{"compound": "A15 Mo3Al", "system": "+2% strain applied along the [111] axis", "method": "r2SCAN", "lattice constant a [Å]": 4.965, "density [g/cm³]": 8.548, "mean distance to the nearest neighbour [Å]": 2.551, "shortest distance from Al to its first shell of neighbours [Å]": 2.759, "longest distance from Al to its first shell of neighbours [Å]": 2.792, "mean transverse strain [%]": -0.573, "observed": "unstrained Mo3Al (A15, Pm-3n): a = 4.95 Å; unstrained Mo3Al (Pm-3n): density 8.2 g/cm³"}
{"compound": "beta-MoB", "space_group": "Cmcm", "system": "+0.5% biaxial strain in the (100) plane", "method": "HSE06", "volume [Å³ per atom]": 10.2, "observed": "unstrained MoB (I41/amd): volume 10.23 Å³/atom (diffraction)"}
{"compound": "hexagonal La3RhAl3Sn2", "space_group": "P-62m, #189", "method": "r2SCAN", "density of states within about 0.2 eV of the Fermi level [states/eV per atom]": 0.370}
{"compound": "monoclinic ordered Mg0.5Hg0.5S", "space_group": "C2/c, #15", "method": "r2SCAN", "remark": "without LO-TO splitting", "top optical phonon [cm⁻¹]": 395}
{"compound": "cubic Sc11Fe3Ir", "space_group": "Fm-3m, #225", "method": "PBE", "volume [Å³ per atom]": 19.3}
{"compound": "monoclinic ordered WGe0.75Si1.25", "space_group": "Cm, #8", "system": "(010) plane strained biaxially by +1.2%", "method": "AM05", "density of states within about 0.4 eV of the Fermi level [states/eV per atom]": 0.190, "energy relative to the unstrained cell [meV/atom]": 7.162, "mean in-plane stress, positive in tension [GPa]": 6.294}
{"compound": "monoclinic C18H16S2", "space_group": "P2_1/c, #14", "system": "P = 3 GPa", "method": "SCC-DFTB+LJ (tight binding)", "remark": "doubtful", "mean electron mass [electron masses]": 5.62}
{"compound": "CsCl-type CoFe", "method": "r2SCAN", "volume [Å³ per atom]": 11.4, "observed": "volume 11.66 Å³/atom (diffraction)"}